LDA run on IrRuHfSi₂ in I-4m2, no. 119 finished: density of states within about 0.2 eV of the Fermi energy = 0.382 states/eV per atom
HISS run on Ag₂AuHf in I4/mmm, no. 139 finished: theoretical bandgap = 0.00 eV
PET-OMAD-S (machine-learned potential) run on CdZnPb2Bi4 in I-4 finished: C44 = 14.17 GPa, isotropic Poisson ratio (VRH) = 0.382, isotropic aggregate VP = 2.408 km s⁻¹, transverse wave speed cT in a polycrystalline solid = 1.053 km s⁻¹, θD from the mean sound velocity = 106.1 K
PBEsol run on Ni₂PtPdGeSi in P4mm, no. 99 finished: theoretical bandgap = 0.00 eV
rVV10 run on NbS₂F₂ in P-1, no. 2, at 1 GPa finished: mean atomic volume = 16.5 A^3/atom
DD-r2SCANH run on NbBiO₄ in I4₁/a, no. 88 finished: theoretical direct gap Eg,dir = 4.805 eV; vs experiment: NbBiO4 (P-1): band gap = 3.36 eV (powder, diffuse reflectance)
SevenNet-l3i5 (machine-learned potential) run on B3AlP3Sb in Cm finished: K0 = 118 GPa
WC run on quaternary Heusler SnNiCoMn in F-43m, no. 216 finished: theoretical bandgap = 0.00 eV
evGW0@r2SCAN run on Sn₃P₄ in P-43m, no. 215 finished: theoretical direct gap Eg,dir = 1.591 eV
EAM (force field) run on Ni₅Ag in Pmmm, no. 47 finished: mean atomic volume = 12.3 A^3/atom
r2SCAN+D4 run on GaCs₂Cl₅ in I4mm, no. 107 finished: static k value = 4.9
r²SCAN run on Nb in Fddd, no. 70, at 3 GPa finished: theoretical bandgap = 0.00 eV; vs experiment: Nb (Im-3m) at ambient pressure: band gap = 0 eV (a metal, no gap)
evGW@r2SCAN run on Cs3Li3Sb2 in R-3m finished: theoretical direct gap Eg,dir = 2.832 eV
PBEsol run on Zn₃CdSeTe₃ in Amm2, no. 38, ε_biax = +1% in the (010) plane, all other strains zero (remark: doubtful) finished: static k value = 11.9
r²SCAN run on IrAgCu2 in P4/mmm finished: unit cell dimension a = 2.723 Å, cell length c = 7.367 Å, ρ = 12.99 g/cc, mean NN distance = 2.634 Å, shortest Cu nearest-neighbour distance = 2.604 Å, largest Cu–ligand distance in the first coordination shell = 2.726 Å
SevenNet-0 (machine-learned potential) run on AgCuTi₄ in Cmmm, no. 65 (remark: without LO-TO splitting) finished: highest phonon wavenumber at q = 0 (without LO–TO splitting) = 237 1/cm
r²SCAN run on Ag₃Zr₂ in P4/nmm, no. 129 finished: wavenumber of the lowest-lying optical phonon at the Brillouin zone centre (negative if imaginary) = 54.12 1/cm
mBJ run on CdCaCs₂P₂ in P-4m2, no. 115 finished: me* = 0.29 m_0
PBEsol+DMFT run on Rh₂Sc₂TeS in P-4m2, no. 115 finished: largest screened d-shell local moment in the paramagnetic phase = 0.028 μ_B, maximum short-time (τ = 0) d-shell moment = 1.116 μ_B
r²SCAN run on Zn₂CsBO₃Cl₂ in R32, no. 155 finished: direction-averaged optical dielectric constant = 2.421, n_avg (long-wavelength limit, mean over directions) = 1.556, optical birefringence (extraordinary minus ordinary) = 0.002
r2SCAN+rVV10 run on Pt₂ZnSi₂ in C2/m, no. 12 finished: density of states within about 0.2 eV of the Fermi energy = 0.258 states/eV per atom
PET-OMAD-S (machine-learned potential) run on Ga₂MgSc₃ in P4/mmm, no. 123 (remark: without LO-TO splitting) finished: highest phonon wavenumber at q = 0 (without LO–TO splitting) = 259 1/cm
HSE06 run on Pb₅SrTe₆ in C2/m, no. 12 finished: wavenumber of the lowest-lying optical phonon at the Brillouin zone centre (negative if imaginary) = 25.73 1/cm
PBEsol run on SnPbMg₂Se₄ in P2/m, no. 10 finished: K0 = 59 GPa